C6H24I2N4O2 (space group P21/c, monoclinic) / r2SCAN+rVV10 / number of electrons in occupied 2p states per N atom: 3.8 / centre of gravity of the occupied N 2p states with respect to the top of the valence band: -6.49 eV / number of electrons in occupied 5p states per I atom: 5.7 / centre of gravity of the occupied I 5p states with respect to the top of the valence band: -0.67 eV
BaAl4Te7 (space group Pc) / r2SCAN+rVV10 / theoretical Eg: 2.05 eV
Cu5Pd6Mg (space group Cmmm, orthorhombic) / r²SCAN / Fermi-level density of states: 0.24 per eV per atom
Co2MgSc2 (space group P4/m, tetragonal) / r²SCAN / number of electrons in occupied 3d states per Sc atom: 2.0 / occupied Sc 3d band centre relative to EF: -1.68 eV / number of electrons in occupied 3d states per Co atom: 7.9 / occupied Co 3d band centre relative to EF: -1.87 eV
NiLaSb2 (space group I4/mmm, tetragonal) / r²SCAN / formation enthalpy: -0.84 eV atom⁻¹
ZnZrMgSc (space group F-43m, cubic) / r²SCAN / Sc 3d partial density of states at the Fermi level per eV per Sc atom: 0.94 / Zr 4d partial density of states at the Fermi level per eV per Zr atom: 0.87 / Zn 3d partial density of states at the Fermi level per eV per Zn atom: 0.014
FeMn2CaSr3O10 (space group I4mm, tetragonal) / r2SCAN+U / elastic stiffness C11: 288 GPa / elastic stiffness C12: 80.1 GPa / elastic stiffness C13: 94.0 GPa / elastic stiffness C33: 267 GPa / elastic stiffness C44: 85.5 GPa / elastic stiffness C66: 108 GPa
PtNi6V (space group P-6m2, hexagonal) / r²SCAN / Fermi-level density of states: 1.07 per eV per atom
CuPdSr2 (space group R3m, rhombohedral) / r2SCAN+rVV10 (remark: metallic, and in good metals electrons carry most of the heat) / K/μ: 2.45 / speed of sound (longitudinal): 3.06 km s⁻¹ / transverse speed of sound: 1.58 km s⁻¹ / average sound velocity: 1.77 km s⁻¹ / TD: 166 K / theoretical minimum κL: 0.35 W/(m·K)
Bi2CuTaO6 (space group P21/c) / r²SCAN / dNN(Cu–O): 1.91 Å / dNN(Ta–O): 1.96 Å / dNN(Bi–O): 2.11 Å
Sr3Sc4O9 (space group R3) / r²SCAN / number of electrons in occupied 3d states per Sc atom: 1.3 / centre of gravity of the occupied Sc 3d states with respect to the top of the valence band: -2.09 eV / number of electrons in occupied 2p states per O atom: 5.1 / centre of gravity of the occupied O 2p states with respect to the top of the valence band: -1.52 eV
Al5Cu6La (space group Fddd, orthorhombic) / r²SCAN / hyperbolic spectral bandwidth Δ(ħω): 0.00 eV / interband ε2 averaged over 800–2500 nm: 43
ScCsP2S7 (space group C2, monoclinic) / r2SCAN+SOC / bandgap (r2SCAN, SOC included): 2.33 eV
PdMg8 (space group I4/mmm, tetragonal) / r²SCAN / real part of the dielectric constant at a wavelength of 633 nm: -31 / imaginary part of the dielectric function at 633 nm: 19
Zn2MnNbO6 (space group P1) / r2SCAN+U shifted to the HSE06 gap / optical absorption edge at 1 μm⁻¹ (direct transitions only): 2.92 eV / theoretical absorption threshold measured from the band-gap energy: 0.29 eV / optical absorption edge at 10 μm⁻¹ (direct transitions only): 3.96 eV / α at 589 nm (direct transitions only): 0.00 per μm / ideal solar cell efficiency for a 0.5 μm thick absorber with direct absorption only: 4.5 %
Fe2NiBr6Cl2 (space group P-3, trigonal) / r2SCAN+U+rVV10 / site-resolved magnetic moment (Ni): -1.58 μ_B / site-resolved magnetic moment (Fe): 3.78 μ_B / site-resolved magnetic moment (Br): 0.09 μ_B / site-resolved magnetic moment (Cl): 0.20 μ_B
ZnCu3Zr2 (space group P63/mmc, hexagonal) / r²SCAN / interband ε2 averaged over 800–2500 nm: 49
Au3K2 (space group Immm, orthorhombic) / r²SCAN / number of electrons in occupied 3p states per K atom: 6.0 / occupied K 3p band centre relative to EF: -15.04 eV / number of electrons in occupied 5d states per Au atom: 9.8 / occupied Au 5d band centre relative to EF: -4.07 eV
PdCoTe4 (space group C2/m, monoclinic) / r2SCAN+rVV10 / elastic stiffness C44: 50.0 GPa / elastic stiffness C55: 30.2 GPa / elastic stiffness C66: 17.3 GPa / elastic stiffness C15: -14.7 GPa / elastic stiffness C25: -7.2 GPa / elastic stiffness C35: -19.0 GPa
C2H8ClN5O (space group P-1, triclinic) / r2SCAN+rVV10 / V/N: 9.2 Å³/atom; vs experiment: volume = 9.67 Å³/atom (120 K, diffraction)
FeW5Nb6 (space group Immm, orthorhombic) / r²SCAN / magnetic moment per atom: 0.00 μB per atom
AgPd4Ca2As3 (space group P-4m2, tetragonal) / r²SCAN / main component Vzz of the EFG tensor at Ca: 0.70 ×10²¹ V/m² / EFG asymmetry (Ca): 0.43 / magnitude of e²qQ/h at the Ca site: 0.686 MHz / highest-frequency Ca NQR line: 0.144 MHz / main component Vzz of the EFG tensor at Ag: 3.81 ×10²¹ V/m² / EFG asymmetry (Ag): 0.00
KClF6 (space group R-3) / r²SCAN / formation enthalpy: -1.27 eV atom⁻¹
C3BiH9 (space group P-1, triclinic) / HSE / theoretical smallest direct gap: 4.58 eV / theoretical electronic band gap Eg with SOC included: 4.40 eV / theoretical spin-orbit-corrected direct band-gap energy: 4.45 eV